With RPBE, we obtain for Ti5CN4 (R-3m) a density of states within about 0.2 eV of the Fermi level of 0.384 states/eV per atom.
With HSE, we obtain for CuInGeSe4 (I-4) a computed smallest direct gap of 1.743 eV.
With r2SCAN0, we obtain for Mg2ZrGeO6 (R3) a computed band gap of 7.20 eV.
With GGA-PBE, we obtain for ordered Hf0.4Ti0.6O2 (R-3m) (at 5 GPa) a change in volume of -1.944 %.
Calculations on ordered InSe0.5S0.5 (P-3m1) (ε_biax = -4.5% in the (0001) plane, all other strains zero) with PBE+D3(BJ) (remark: without LO-TO splitting) yield a highest zone-center phonon of 306 cm-1.
With PBE+D3(BJ), we obtain for ordered InP0.5As0.5 (P-4m2) (+1% [100] uniaxial strain) an energy relative to the unstrained cell of 0.642 meV/atom and a uniaxial stress, positive in tension of 0.757 GPa.
With r²SCAN, we obtain for ζ-niobium(V) oxide (-0.8% [010] uniaxial strain) a hole mass (harmonic mean over directions) of 3.904 m_e.
With r2SCAN+rVV10, we obtain for ordered MnPS1.5Se1.5 (R3) (+1% isotropic strain within the (0001) plane) a largest spin moment on one atom of 4.390 μB, an energy relative to the unstrained cell of 1.739 meV/atom and a mean in-plane stress, positive in tension of 1.267 GPa. In experiments on unstrained MnPS1.5Se1.5 (alloy, layered rhombohedral, MnPSe3 type, R-3), the ordered moment is 4.37 μB (for Mn, 15 K, neutron magnetic PDF).
With PET-OMat-S (machine-learned potential), we obtain for In2GaAs3 (P3m1) (P3m1 site ordering, fraction of unlike pairs = 33%) a volume of 27.8 Å³/atom.
Calculations on a freestanding sheet of zirconium ditelluride with GGA-PBEsol yield a computed band gap of 0.00 eV.
Calculations on InTaAs2Cl2 (Pm) (-0.8% isotropic strain within the (001) plane) with PBE+D3(BJ) yield a lattice constant a of 5.948 Å, a lattice constant b of 3.588 Å, a lattice constant c of 7.124 Å, a density of 5.652 g/cm³, a mean distance to the nearest neighbour of 2.548 Å and a shortest distance from As to its first shell of neighbours of 2.465 Å.
With GGA-PBEsol, we obtain for ordered Cd1.5Mg0.5SnO4 (Pm) (-1% isotropic strain within the (100) plane) an energy relative to the unstrained cell of 2.012 meV/atom and a mean in-plane stress, positive in tension of -2.466 GPa.
Calculations on AuPdPtSn (F-43m) with GGA-PBE yield a volume of 17.5 Å³/atom.
Calculations on Pb2SnTiO6 (Fm-3m) with GGA-PBE yield a formation energy of -1.83 eV/atom.
Calculations on Ni2InSb (P21) with GGA-PBEsol yield a lattice constant a of 4.928 Å, a lattice constant b of 5.095 Å, a lattice constant c of 5.232 Å, a density of 9.108 g/cm³, a mean distance to the nearest neighbour of 2.530 Å and a β of the conventional cell of 100.7 °.
Calculations on beta-erbium dihydride (Fm-3m) with WC (remark: doubtful: the run may have ended in a false, metastable or unconverged electronic or spin state) yield a density of states within about 0.2 eV of the Fermi level of 5.273 states/eV per atom, a mean Fermi velocity of 0.351 10⁵ m/s, a spin polarisation near the Fermi level of -95.61 % and a largest spin moment on one atom of 2.494 μB. As measured, it has an ordered moment of 2.75 μB (powder, for Er, 166Er Mössbauer hyperfine field).
With GGA-PBE, we obtain for ordered Sc0.25In0.5Al0.25N (P4mm) (+1.6% [110] uniaxial strain) an electron effective mass of 0.13 m_e.
With AM05, we obtain for tellurium (P3121) (at 4 GPa) a volume of 29.4 Å³/atom. When Te (P3221) at ambient pressure is measured, the volume is 33.77 Å³/atom (diffraction).
With GGA-PBEsol, we obtain for Sr2SnMnO6 (P4/mmm) (remark: not the ground state; doubtful: it includes the strain energy of another functional's geometry) a formation energy of -2.35 eV/atom.
Calculations on Pt2Si (P-62m) (-1.5% uniaxial strain along [1-100]) with GGA-PBEsol yield a mean transverse strain of 0.746 %.
With GGA-PBE, we obtain for SiGe (Cm) an electron effective mass of 0.28 m_e.
Calculations on CoCu (P-6m2) with CHGNet 0.3.0 (machine-learned potential) yield a volume of 11.4 Å³/atom.
With GGA-PBE, we obtain for rock-salt thulium nitride (shear strain of +2.4% between the [001] and [110] directions) a magnetic moment of 0.95 μB/atom.
With GGA-PBEsol, we obtain for Cs2Ni3P2I2 (Fmm2) (+0.5% isotropic strain within the (100) plane) a longest distance from Cs to its first shell of neighbours of 3.927 Å and a strain normal to the (100) plane of -0.349 %.
With LAK, we obtain for Pb5Si2C3 (Cm) (remark: doubtful: it includes the strain energy of another functional's geometry) a formation energy of 0.96 eV/atom.
Calculations on ordered Sn0.5Ge0.5 (F-43m) (at 1.5 GPa) with r²SCAN yield a density of states at the Fermi level of 0.004 states/eV per atom.
Calculations on ordered Ge0.5Si0.5O2 (Cc) with GGA-PBE yield an electron effective mass of 0.56 m_e.
Calculations on ordered MoSe1.75Te0.25 (Cm) (+2% strain along [001], no Poisson relaxation) with GFN1-xTB (tight binding) yield a hole mass (harmonic mean over directions) of 2.307 m_e.
With r²SCAN, we obtain for ordered LiTa0.5Nb0.5O3 (R-3) (+1% [11-20] uniaxial strain) (remark: doubtful) an electron effective mass of 0.63 m_e.
Calculations on SnMoTe4 (P2/m) with rev-vdW-DF2 yield a volume of 28.7 Å³/atom.
With GGA-PBE, we obtain for RuCoB (Fmmm) (using the FeCoB cell parameters) a magnetic moment of 0.40 μB/atom.
With GGA-PBE, we obtain for ordered NbAs0.5P0.5 (Pc) (at 6 GPa) a longest distance from As to its first shell of neighbours of 2.584 Å and a change in volume of -3.158 %.